DFT results

1. Sc2TiO5 in Cmcm: the Bethe-Salpeter equation for an X-ray absorption spectrum (on r²SCAN's bands) O K-edge XANES first-peak cross section (BSE) 1.24 Mb
2. pyrochlore Mn2O7Y2, gap: G0W0, wavelength: 193, period: 100, width: 30, height: 150: r²SCAN with the gap of VASP's G0W0@r²SCAN, with independent particles n_film(193 nm) 1.78, 193 nm k value of the film 1.27
3. α-B3NdO6: HSE06 BTE-calculated κ_latt in the direction of easiest heat flow at 300 K (DFT-HSE06) 8.83 W m-1 K-1
4. NiO3Te in Pnma, no. 62: r²SCANh maximum magnetic moment on an individual atom 1.69 μB, saturation magnetisation μ_0M_s 0.00 T, min(E_non-FM) − EFM -25 meV per magnetic atom [expt.: ordered moment = 1.88 μB (for Ni, along b, 2.5 K, neutron powder diffraction)]
5. Sc5Ga2Sb2 in Cmce: r²SCAN root-mean-square band velocity at EF 1.78 10⁵ m/s, Drude plasma frequency for E ∥ a 0.82 eV, ωp,b 1.30 eV, plasma frequency for light polarized along c 1.44 eV
6. Pd5Se4 in P21/c, no. 14: r²SCAN atomic volume 18.8 Å³ per atom
7. AlO3Si in P-31m, no. 162: r²SCAN+rVV10 computed bandgap 5.83 eV
8. Sn2OF5 in C2/m: HSE06 computed bandgap 3.32 eV
9. CuGaGeS4 in I-4: ensemble Monte Carlo (on r²SCAN's valleys corrected by HSE06) electron velocity roll-off from the peak field Ep to 2E_p 11 %, maximum electron drift velocity 0.766 10⁷ cm/s, electric field to reach 90% of the maximum electron drift velocity 83 kV/cm, electron drift mobility in the field direction from Monte Carlo simulation 160 cm²/(V s), average carrier energy for electrons under a 100 kV/cm applied field 0.084 eV, average electron transit velocity for the first 50 nm traveled in a 100 kV/cm field 0.72 10⁷ cm/s
10. B3Ba5CNO9 in C2221, no. 20: perturbation theory (r²SCAN) high-frequency dielectric constant used as input to AMSET 3.1
11. Y3Pd2Au3 in P-62m: r²SCAN net spin moment 0.00 μB/atom
12. MgCo2O4 in Fd-3m: r²SCAN phononic thermal conductivity κph parallel to the crystallographic a axis at 300 K from the BTE at the r2SCAN level 64.22 W m-1 K-1, lattice contribution to the thermal conductivity along b at 300 K (Boltzmann transport, r2SCAN meta-GGA) 64.22 W m-1 K-1, c-axis phonon thermal conductivity κph at T = 300 K (Boltzmann transport equation, r²SCAN meta-GGA) 64.22 W m-1 K-1, phonon mean free path at 50% cumulative lattice thermal conductivity at 300 K (BTE, r2SCAN) 199.3 nm, mean κ_lat at 300 K with no phonon–isotope scattering (r2SCAN phonon BTE) 64.98 W m-1 K-1, four-phonon scattering rate of heat-carrying phonons normalized to their total rate at 300 K (Boltzmann equation, r2SCAN functional) 2.0 %
13. zinc-blende InP in F-43m: r²SCANh atomic volume 25.6 Å³ per atom [expt.: volume = 25.27 Å³/atom (diffraction)]
14. Mo2SSe3 in P3m1, no. 156: HSE06 computed minimum direct energy gap 1.50 eV
15. W7Zr in Im-3m, no. 229: r²SCAN formation energy per atom 0.05 eV/atom
16. PtTa in P4/mmm, no. 123: r²SCAN formation energy per atom -0.69 eV/atom